Hf2 Se6 Ti1 [R$\bar{3}$, #148], biaxially strained by -3% in the (0001) plane by r2SCAN+rVV10 -> density of states within about 0.2 eV of the Fermi level 0.092 states/eV per atom
Rh2 Ru4 Ta1 W1 [P4/mmm, #123] by WC -> density of states within about 0.2 eV of the Fermi level 0.843 states/eV per atom
Al2 Rh1 Ti1 [P4mm, #99] by PBEsol -> lowest optical phonon at the zone centre (negative if imaginary) 177.5 cm⁻¹
F6 K1 La1 Sn1 [P3, #143] by PET-MAD-S 1.6 (machine-learned potential) -> bulk modulus 52 GPa
Li1 Na1 Se1 [F$\bar{4}$3m, #216] by PBEsol -> mean electron effective mass 0.25 m_e
Al1 N1 P1 Sb1 [P222$_{1}$, #17], fixed GaAlNP cell by WC -> density of states within about 0.2 eV of the Fermi level 0.169 states/eV per atom
TaNb5Te6 [P-62m] by MACE-MPA-0 (machine-learned potential) (remark: doubtful: it relaxed to a cell whose proportions differ from the given one's by over 8%) -> volume 20.8 Å³/atom
B1 Cu2 In1 Se3 Te1 [P1, #1] by r2SCAN+SOC -> calculated band gap 0.83 eV
AgCuAl2Te4 [I-42m] by PBEsol -> formation energy -0.28 eV/atom
tungsten(VI) oxytetrachloride (WOCl$_{4}$) [I4, #79], biaxially strained by -1% in the (001) plane by HSE06 -> calculated smallest direct gap 2.615 eV
KAgO2 [C2/c], +1% biaxial strain in the (001) plane by PBEsol -> energy relative to the unstrained cell 0.556 meV/atom, mean in-plane stress, positive in tension 0.442 GPa
Rb2Li2TeSe [Imma] by PBEsol -> bulk modulus 20 GPa
Cu1 Lu1 S2 [P3m1, #156] by PBEsol -> volume 18.7 Å³/atom; vs lab value: Cu1 Lu1 S2 (Pnma): volume = 20.06 Å³/atom (diffraction)
CeAgGe [P63mc] by HISS -> largest spin moment on one atom 0.999 μB; vs lab value: ordered moment = 1.6 μB (for Ce, neutron powder diffraction)
Hf3Ir2Cu [P4/mmm] by LAK (remark: doubtful: it includes the strain energy of another functional's geometry) -> formation energy -0.76 eV/atom
Ag1 Hf1 [P4/nmm, #129] by r2SCAN -> density 12.31 g/cm³, mean distance to the nearest neighbour 2.879 Å, mean distance from Ag to its 9 nearest neighbours 2.907 Å
CoAl2 [Fm-3m] by OFR2 -> formation energy -0.29 eV/atom
Mn5 Pb1 [Cmmm, #65] by PBEsol -> longitudinal speed of sound in a polycrystal 5.408 km/s, transverse speed of sound in a polycrystal 2.992 km/s, elastic Debye temperature 425.3 K
Al3 Cu1 Pt2 [P$\bar{3}$m1, #164] by PBEsol -> bulk modulus 176 GPa
Cd2 Ga1 Na1 Se4 [I$\bar{4}$2m, #121] by r2SCAN+D3(BJ) -> mean electron effective mass 0.15 m_e
BaPdGaSi2 [I4mm] by PET-OMAD-S (machine-learned potential) -> volume 20.1 Å³/atom
Pt5 Te1 Y1 [P4/mmm, #123] by r2SCAN+SOC -> calculated band gap 0.00 eV
Hf2 N1 Se1 [R3m, #160] by HSE06 -> calculated band gap 0.00 eV
SrPbCl4 [R-3m], 1 + 1 superlattice by DD-RSH-CAM -> calculated band gap 6.36 eV
I4 Li2 Na1 Tl1 [Cmmm, #65] by r2SCAN -> highest zone-centre vibration of the computed cell 202.2 cm⁻¹
Al1 Ca2 O6 Ta1 [Fm$\bar{3}$m, #225] by SevenNet-0 (machine-learned potential) -> bulk modulus 177 GPa
Br4 Cs3 Rb1 [Cmmm, #65] by TASK -> mean electron effective mass 0.42 m_e
Cu1 In2 Pd1 [P4/mmm, #123] by r2SCAN -> formation energy -0.24 eV/atom
Sc2SeS [P63/mmc] by HSE06 -> volume 18.7 Å³/atom
Cd4 Mg2 S1 Se4 Te1 [C2/m, #12] by SevenNet-l3i5 (machine-learned potential) -> volume 23.3 Å³/atom
Cd1 Mg2 O3 [P$\bar{3}$m1, #164], biaxially strained by -1.6% in the (10$\bar{1}$0) plane by PET-MAD-S 1.6 (machine-learned potential) -> volume 10.3 Å³/atom
B2 Ir2 Rh1 Sc1 [Cmmm, #65] by r2SCAN -> formation energy -0.70 eV/atom